DFT results

crystal, symmetry, system, method, remark, result, experiment
monoclinic WAlO₄, "C2/m, no. 12", -1% biaxial strain in the (010) plane, PBEsol, -, E_strain 3.112 meV atom⁻¹; mean biaxial stress (tension positive) -5.103 GPa, -
Al3SbS4Se2, Cm, -, SevenNet-0 (machine-learned potential), -, lowest optical phonon frequency at Γ (imaginary shown as negative) 45.98 1/cm, -
tetragonal ordered Cd₀.₅Hg₀.₅S, "I-42d, no. 122", +1.5% biaxial strain in the (100) plane, r2SCAN, -, lowest optical phonon frequency at Γ (imaginary shown as negative) 28.31 1/cm, -
1T-zirconium ditelluride, -, +1.5% uniaxial strain along [1-100], r²SCAN+D3(BJ), -, strain averaged over the two transverse directions -0.324 %, -
orthorhombic ordered PtSe₀.₅S₀.₅, "Fmmm, no. 69", -, DD-r²SCANH, -, calculated minimum direct band gap 1.021 eV, -
LiCdIrH6, F-43m, -, N12, -, compression modulus 66 GPa, -
tetragonal Li₃Zn, "I4/mmm, no. 139", on the lattice of Pd3Zn, PET-OMAD-S (machine-learned potential), -, lowest optical phonon frequency at Γ (imaginary shown as negative) 194.3 1/cm, -
trigonal ordered NbS₀.₇₅Se₁.₂₅, "P3m1, no. 156", -, r²SCAN+D3(BJ), -, cell volume per atom 21.3 Å^3/atom, -
cubic CaGaH₅, "F-43m, no. 216", -, PBEsol, -, lowest optical phonon frequency at Γ (imaginary shown as negative) -82.42 1/cm; ε∞ (isotropic average) 7.391; mean long-wavelength refractive index 2.719; optical anisotropy Δn (ne − no) 0.000, -
cubic PdCu₄Sn, "F-43m, no. 216", -, HSE06, -, N(E) within ~0.2 eV of EF 0.405 states/eV per atom, -
rhombohedral SrCu₄As₂, "R-3m, no. 166", -, PET-OMat-S (machine-learned potential), -, lowest optical phonon frequency at Γ (imaginary shown as negative) 63.89 1/cm, -
Pt8NiPd, P4/m, -1.6% biaxial strain in the (001) plane, HSEsol, doubtful, E_strain 6.779 meV atom⁻¹; mean biaxial stress (tension positive) -4.684 GPa, -
Mn2Co4In5Ga, I4/mmm, -, HSEsol, -, net magnetic moment μ 1.17 μ_B/atom, -
ZnSnPAs, R3m, -, PET-OMAD-S (machine-learned potential), -, cell volume per atom 23.6 Å^3/atom, -
orthorhombic ordered Ga₀.₂Al₀.₈P, "Imm2, no. 44", -, r2SCAN, doubtful, average electron effective mass 0.33 m0, -
tetragonal Cs₂MgH₄, "I4/mmm, no. 139", -0.8% uniaxial strain along [100], r2SCAN, without LO-TO splitting, ω_max(Γ) 1049 1/cm, -
orthorhombic ordered Sn₀.₃₇₅Si₀.₁₂₅Ge₀.₅, "Amm2, no. 38", -, r²SCAN+rVV10+SOC, -, N(E) within ~0.2 eV of EF 0.045 states/eV per atom, -
rock-salt gallium(II) telluride, "Fm-3m, no. 225", -, r2SCAN, -, N(E) within ~0.2 eV of EF 0.393 states/eV per atom; Fermi-surface average of vF 11.47 10⁵ m/s, -
tetragonal Ca₂AuAg, "P4/mmm, no. 123", -, PBEsol, -, N(E) within ~0.2 eV of EF 0.684 states/eV per atom; Fermi-surface average of vF 6.274 10⁵ m/s; Hill shear modulus 21.28 GPa; E_VRH 55.92 GPa; elastic stiffness coefficient c11 81.14 GPa; elastic stiffness coefficient c12 29.18 GPa, -
MgHg3S3Se, R3m, -, PBEsol, -, calculated Eg 0.00 eV, -
tetragonal CuNi₂Co₃, "P4/mmm, no. 123", -, HSE06, -, net magnetic moment μ 1.25 μ_B/atom, -
Sn3AuN, Pm-3m, -, PBEsol, -, compression modulus 76 GPa, -
NiGe2, I4/mcm, -, HISS, -, N(E) within ~0.2 eV of EF 0.298 states/eV per atom, -
CdZn3O4, P-4m2, +1% uniaxial strain along [001], HSE06, -, calculated Eg 1.81 eV, "CdZn3O4 (alloy, P63mc): band gap 2.46 eV (film, near-band-edge luminescence)"